DFT results

1. HfZrN2 in P-6m2, hexagonal, started as P3m1: revTPSS calculated E_gap 0.00 eV
2. MoWN2 in P-6m2, hexagonal, at 5 GPa: PBEsol calculated E_gap 0.00 eV
3. Cd2FeHgTe4 in Pmm2, +2.25% uniaxial strain along [010], other dimensions held: HISS calculated E_gap 1.71 eV
4. C5H4N2O3S2 in P-1, triclinic, -3.6% biaxial strain in the (001) plane, other dimensions held: HSE06+D3(BJ) calculated E_gap 2.97 eV
5. Cd3Be2Se4Te in R3m, rhombohedral: HISS+SOC calculated E_gap 0.92 eV
6. Fe5Ge2 in Ibam, orthorhombic, +2% biaxial strain in the (001) plane: r2SCAN (remark: doubtful: it relaxed to a cell whose proportions differ from the given one's by over 8%) calculated E_gap 0.00 eV
7. CrFe2ZnN in P4/mmm, tetragonal: AM05 calculated E_gap 0.00 eV
8. 21H-SiC: r2SCAN calculated E_gap 1.97 eV [experiment: SiC (8H, P63mc): band gap 2.86 eV (indirect, exciton gap)]
9. Cd6S2SeTe3 in P3m1, -1% uniaxial strain along [0001]: HSE06 calculated E_gap 1.00 eV
10. Mg2CdZnTe4 in Cm, monoclinic, -1.5% uniaxial strain along [001], other dimensions held: TPSSh calculated E_gap 2.24 eV
11. La3SnC2 in I4/mmm, tetragonal: SCAN calculated E_gap 0.00 eV
12. Mg2HgZnS4 in R3m, rhombohedral: HSE06 calculated E_gap 2.17 eV
13. RhCo4Ga5 in P4/mmm, +1% uniaxial strain along [001]: HSE06 calculated E_gap 0.00 eV
14. Ru2CoNiAl4 in P4mm, tetragonal: HSE12 calculated E_gap 0.00 eV
15. Zr2SiGeO8 in I-4m2, tetragonal: HSE06 calculated E_gap 6.52 eV
16. α-BeO, -1.2% uniaxial strain along [1-100]: PBEsol calculated E_gap 7.51 eV [experiment: unstrained BeO (wurtzite, P63mc): band gap 10.6 eV]
17. CTe2 in P4_2/mnm, tetragonal, at 4 GPa: HSE06+D3(BJ) calculated E_gap 0.00 eV
18. Lu2Pt2O7 in Fd-3m, cubic: r2SCAN calculated E_gap 1.92 eV
19. MnFe5GeGa in Amm2, orthorhombic, +1.5% uniaxial strain along [010], other dimensions held: HSE06 calculated E_gap 0.00 eV
20. TiRu4Al3 in Cmmm, orthorhombic: PBEsol (remark: doubtful: it relaxed to a cell whose proportions differ from the given one's by over 8%) calculated E_gap 0.00 eV
21. Y6AsP4Bi in C2/m, monoclinic, +1.6% uniaxial strain along [001]: LDA calculated E_gap 0.00 eV
22. NpSi2 in C2/c: HSE06 calculated E_gap 0.00 eV
23. BeHg4Se5 in I-4, tetragonal, +1.6% biaxial strain in the (100) plane, other dimensions held: HSE06 calculated E_gap 0.48 eV
24. Rb4NaAgLi2Te4 in I-42m: WC calculated E_gap 1.75 eV